Computed values

barium oxide (BaO2) in Cmcm, no. 63
functional: sX-LDA
cell volume per atom: 19 A^3/atom
lab value: BaO2 (I4/mmm): volume = 16.52 Å³/atom (diffraction)

ordered InCl0.4Br0.6 in C2/m, no. 12
functional: BEEF-vdW
remark: doubtful
electron band mass: 0.34 mₑ

Br1 H4 I1 Li2 O2 in Pmm2, no. 25
functional: hybrid DFT (HSE06)
calculated energy band gap: 4.9 eV

Ti2Al intermetallic in Cmcm, no. 63
functional: DFT (r2SCAN)
average DOS within approximately ±0.2 eV of the Fermi level: 0.891 states/eV per atom
orientationally averaged unscreened plasma frequency: 2.859 eV
orientationally averaged ρλ figure of merit: 15.30 10⁻¹⁶ Ω m²